YSeF in P63mc by DFT-r2SCAN → unit cell dimension a 4.008 Å, cell parameter along the c axis 9.032 Å, mass density 4.940 g/cm^3, mean nearest-neighbour (NN) spacing 2.525 Å
N in Immm, pressurized to 6 GPa by PBE0 → calculated band gap 8.96 eV [experimental value: N2 (Pa-3): optical gap = 8.5 eV (film, 6 K, VUV absorption)]
ZrBiCuS4 in Imma by DFT-PBEsol (remark: without LO-TO splitting) → top zone-centre optical mode 343 cm^-1
InZnPdBa in R3m by DFT-r2SCAN → atomic volume 26.9 Å^3/atom
SnHgCuAgS4 in I-4, (100)-plane biaxial strain: +1.5% by DFT-r2SCAN → total energy per atom referenced to zero strain 1.642 meV per atom, avg. in-plane stress (+ = tension) 0.766 GPa
CaSr4S5 in I4/mmm by WC → harmonic mean of the directional hole effective masses 0.486 m0
ZnAgCd2 in P4mm, lattice fixed to that of Au2AgZn by DFT-HSE06 → calculated band gap 0.00 eV
ScPd5Sb in P4/mmm, on the lattice of ScPd5As by DFT-r2SCAN → mean nearest-neighbour (NN) spacing 2.626 Å, average distance from the Sb site to its 8 nearest neighbors 2.581 Å